DFT results

GGA-PBE gives TaNiGe2Si2 in F222 an atomic volume of 15 Å³ per atom.
MACE-MPA-0 (machine-learned potential) predicts that ScCo6Ge6 in P6/mmm has an atomic volume of 13 Å³ per atom.
RPBE gives KTaO3 in R-3 an atomic volume of 16 Å³ per atom. Measurements on KTaO3 (Pm-3m) find a volume of 12.69 Å³/atom (298 K, diffraction).
optB86b-vdW predicts that cubic ZrTe in Fm-3m, no. 225 has an atomic volume of 25 Å³ per atom. Experiment gives ZrTe (P-6m2) a volume of 23.63 Å³/atom (diffraction).
PET-MAD-S 1.6 (machine-learned potential) predicts that orthorhombic PdCuSn8 in C222, no. 21 has an atomic volume of 24 Å³ per atom.
MACE-MPA-0 (machine-learned potential) predicts that monoclinic ZrTa2C3 in C2/c, no. 15 has an atomic volume of 12 Å³ per atom.
DFT-LDA predicts that rhombohedral ordered Ga0.6Al0.4As0.8Sb0.2 in R3m, no. 160 (+1.6% biaxial strain in the (0001) plane) has an atomic volume of 24 Å³ per atom.
PBE+U gives tetragonal NaLaVO4 in P4/nmm, no. 129 an atomic volume of 13 Å³ per atom.
r2SCAN+SOC predicts that hexagonal LiAuTe in P63/mmc, no. 194 has an atomic volume of 24 Å³ per atom.
GFN1-xTB (tight binding) predicts that monoclinic GeSi2N4 in Pm, no. 6 (at 10 GPa) has an atomic volume of 11 Å³ per atom.
MACE-MPA-0 (machine-learned potential) gives tetragonal AgScSe2 in I41/amd, no. 141 an atomic volume of 23 Å³ per atom.
PBE+U predicts that orthorhombic Na3PdNiO4 in Cmcm, no. 63 has an atomic volume of 14 Å³ per atom.